When TeMoO6 [P4/mmm, no. 123] (at the lattice parameters of WMoO6) is calculated with DFT-PBE (remark: doubtful), the density of states within about 0.2 eV of the Fermi energy is 0.164 states/eV per atom.
When TiSi2O6 [C2] (-2.4% biaxial strain in the (001) plane, other dimensions held) is calculated with rigid-ion Morse (force field), the E_strain is 3.717 meV atom⁻¹ and the avg. in-plane stress (+ = tension) is -1.811 GPa.
When Ge3Hf3N8 [Pm, no. 6] is calculated with PET-MAD-S 1.6 (machine-learned potential), the formation energy from the elements is -0.90 eV/atom.
When unstrained WZnO4 (P2/c) is measured, the refractive index is 2.2. When monoclinic WZnO4 (uniaxially strained by -0.75% along [100]) is calculated with DFT-PBEsol, the wavenumber of the lowest-lying optical phonon at the Brillouin zone centre (negative if imaginary) is 91.47 cm⁻¹, the average ε∞ is 5.475 and the long-wavelength index of refraction (isotropic average) is 2.340.
When PbHfBa2O6 [P4/mmm, no. 123] (uniaxially strained by +3% along [100]) is calculated with DFT-PBE (remark: doubtful: the gap is so narrow that the bands may be crossed or inverted), the theoretical Eg is 0.11 eV.
When AlInAsSb [Pmm2, no. 25] is calculated with DFT-PBE, the cell volume per atom is 29.7 Å^3/atom.
We ran LAK on Mo2TiZrSi4 [Pmm2, no. 25] and found that its theoretical Eg is 0.00 eV.
When Zn3S2Se [P31m, no. 157] is calculated with DFT-PBEsol, the volumetric mass density is 4.633 g/cc, the average nearest-neighbor distance ⟨dNN⟩ is 2.337 Å, the lattice parameter along the a axis is 6.665 Å, the lattice parameter c is 6.320 Å and the average of the 4 shortest interatomic distances from the Zn site is 2.362 Å.
We ran SevenNet-0 (machine-learned potential) on In2CaSiGe [I4mm, no. 107] and found that its elastic tensor component C11 is 44.40 GPa, its elastic tensor component C12 is 41.92 GPa, its elastic tensor component C13 is 41.47 GPa, its elastic tensor component C33 is 68.73 GPa and its elastic tensor component C44 is -21.99 GPa.
We ran HSE06@PBE on SnGe3Se3Te [Pm, no. 6] (+5.4% shear deformation between [100] and [010]) and found that its theoretical Eg is 0.55 eV.
When PbHfSr2O6 [C2/m, no. 12] is calculated with DFT-PBE, the volumetric mass density is 7.485 g/cc, the average nearest-neighbor distance ⟨dNN⟩ is 2.180 Å, the lattice parameter along the a axis is 10.19 Å, the cell parameter along the b axis is 5.913 Å, the lattice parameter c is 5.929 Å and the conventional-cell β is 125.3 °.
Experiment gives unstrained AgBr (Fm-3m) a volume of 24.07 Å³/atom (diffraction). We ran GFN1-xTB (tight binding) on AgBr [F-43m] (+0.5% biaxial strain in the (001) plane) and found that its cell volume per atom is 31.7 Å^3/atom.